Simulation summary

1. wurtzite GaN, (10$\bar{1}$0) surface plane, film thickness 8.3 Å: LDA electron affinity (EA) 4.41 eV; vs experiment: electron affinity = 4.06 eV ((10-10) face, scanning tunnelling spectroscopy in vacuum)
2. rhombohedral GaP [R$\bar{3}$m], (0001) surface plane, film thickness 6.4 Å: PBE0@PBE electron affinity (EA) 2.40 eV; vs experiment: GaP (cubic, F-43m): electron affinity = 4 eV
3. rock-salt ScN [Fm-3m], (110) surface, 15.8 Å film: LDA E$_{vac}$ − E$_{F}$ 3.58 eV
4. monoclinic GeSiN$_{2}$O [Cm], neutral Ge vacancy (VGe), relative to the pure elements, supercell of 30 atoms: PBE formation energy E$_{f}$ 9.59 eV
5. cubic Rb$_{2}$AgSbCl$_{6}$: PBEsol crystallographic density D$_{x}$ 3.514 g/cm^3, mean nearest-neighbor separation 2.842 Å, lattice constant a 10.51 Å, mean Rb–neighbor distance (12 nearest neighbors) 3.714 Å
6. thortveitite-type In$_{2}$Ge$_{2}$O$_{7}$, (110) surface plane, film thickness 5.3 Å: HSE06@PBE theoretical direct band gap 3.334 eV; vs experiment: bulk In2Ge2O7 (C2/m): band gap = 4.43 eV
7. cubic Mg$_{2}$Si, neutral native Si interstitial (Si$_\text{i}$), 24-atom simulation cell, Si-rich chemical potentials: PBEsol formation energy E$_{f}$ 1.74 eV
8. 6H-ZnS, (10$\bar{1}$0) surface plane, film thickness 10.9 Å: PBEsol mean nearest-neighbor separation 2.239 Å, film thickness measured between the outermost atomic centers 10.36 Å, minimum nearest-neighbour distance 2.086 Å
9. bronze-phase TiO$_{2}$, (001) surface plane, film thickness 6.3 Å: PBE mean nearest-neighbor separation 1.867 Å, film thickness measured between the outermost atomic centers 4.648 Å, minimum nearest-neighbour distance 1.804 Å
10. TiS, (10-10) film, about 8 Å thick: LDA near-Fermi-level density of states (DOS, window half-width ≈ 0.2 eV) 1.232 states/eV per atom
11. W2MoS3O6 [Cmmm]: PET-OMAD-S (machine-learned potential) modulus of rigidity (Hill average) 74.30 GPa, modulus of elasticity (Hill average) 186.3 GPa, maximum zone-centre vibrational frequency of the computational cell 895.6 cm^-1, Poisson's ratio (Hill) 0.254, longitudinal sound velocity v$_{l}$ (polycrystalline) 6.716 km/s, speed of sound (shear waves, polycrystal) 3.857 km/s
12. HgSO$_{4}$, substitutional Al impurity at the Hg site (AlHg) in a sheet, 1/4 substitution: PBE (remark: doubtful) largest local magnetic moment (spin contribution) 0.464 μ_B
13. tetragonal ordered Si$_{0.5}$Ge$_{2.5}$N$_{4}$ [I$\bar{4}$]: PBE CBM effective mass 0.26 m0
14. Mo2SeTe3 [P3m1], neutral Te vacancy (site 2 of 6), 36-atom cell: LDA theoretical E$_{gap}$ (HOMO-LUMO) 0.174 eV
15. trigonal PbCdSnTe$_{3}$ [P3m1], neutral Te vacancy (VTe) (next to 3 Pb and 3 Sn), supercell size: 24 atoms: LDA near-Fermi-level density of states (DOS, window half-width ≈ 0.4 eV) 0.312 states/eV per atom
16. antifluorite Li$_{2}$O, (111) surface plane, film thickness 13.2 Å: PBEsol (remark: doubtful: it includes the strain energy of another functional's geometry) surface formation energy 0.61 J/m²
17. GeSb2Se4 [R3m], sheet, 1 layer: r2SCAN+rVV10 (remark: doubtful) electron affinity (EA) 4.70 eV
18. Li8CeO6 [R-3], neutral O vacancy, 30-atom cell, from the pure elements: PBEsol formation energy E$_{f}$ 6.20 eV
19. C16 Zr$_{2}$Fe, substitutional Al impurity at the Fe site (AlFe), 1/8 substitution: r2SCAN+rVV10 near-Fermi-level density of states (DOS, window half-width ≈ 0.4 eV) 0.963 states/eV per atom
20. orthorhombic HfSnO$_{4}$ [Cmmm], (100) surface plane, film thickness 6.8 Å: PBE mean nearest-neighbor separation 2.016 Å, film thickness measured between the outermost atomic centers 6.344 Å, minimum nearest-neighbour distance 1.960 Å
21. monoclinic ordered Si$_{0.75}$Ge$_{0.25}$ [Cc], (010) surface plane, 10.0 Å thick hydrogen-passivated film: revPBE E$_{vac}$ − E$_{VBM}$ 4.07 eV
22. orthorhombic PtAuSn$_{8}$ [C222], (010) surface plane, film thickness 11.8 Å: PBE mean nearest-neighbor separation 2.816 Å, film thickness measured between the outermost atomic centers 8.701 Å, minimum nearest-neighbour distance 2.770 Å
23. orthorhombic HfVB$_{2}$ [Pmn2$_{1}$], (100) surface plane, film thickness 9.2 Å: PBEsol surface formation energy 3.41 J/m²
24. costibite CoSbS, (100) surface plane, film thickness 3.6 Å: r2SCAN (remark: doubtful: it includes the strain energy of another functional's geometry) surface formation energy 0.85 J/m²
25. TiPdSi2 [Pmc21], (010) surface, 14.3 Å film: WC theoretical energy gap 0.00 eV
26. monoclinic SnGeSb$_{2}$Te$_{5}$ [Cm], (010) surface plane, film thickness 9.3 Å: r2SCAN mean nearest-neighbor separation 2.850 Å, film thickness measured between the outermost atomic centers 6.732 Å, minimum nearest-neighbour distance 2.664 Å
27. PbSnS2 [Pmc21], (110) surface, 14.8 Å film: LDA electron affinity (EA) 3.90 eV
28. rhombohedral Si$_{2}$CGe [R3m], neutral Si-on-Ge antisite (SiGe), relative to the pure elements, supercell of 28 atoms: SevenNet-0 (machine-learned potential) formation energy E$_{f}$ -0.58 eV
29. Zr2SiGe [Pmn21], (100) surface, 7.6 Å film: PBEsol near-Fermi-level density of states (DOS, window half-width ≈ 0.2 eV) 0.496 states/eV per atom
30. hexagonal BaTaS$_{3}$ [P6$_{3}$/mmc], (10$\bar{1}$0) surface plane, film thickness 5.9 Å: PBEsol mean nearest-neighbor separation 2.602 Å, film thickness measured between the outermost atomic centers 4.020 Å, minimum nearest-neighbour distance 2.456 Å
31. cubic WO$_{3}$, neutral W vacancy (VW), supercell size: 32 atoms: PBE mean outward NN displacement Δr around the defect 0.028 Å, maximum atomic displacement in the host lattice 0.028 Å
32. triclinic InAl$_{2}$Sb$_{3}$ [P1], substitutional Mg impurity at the Al site (MgAl) (site 2 of 4), 1/8 substitution: PW91 (remark: doubtful: it includes the strain energy of another functional's geometry) ΔE$_{sub}$ 0.31 eV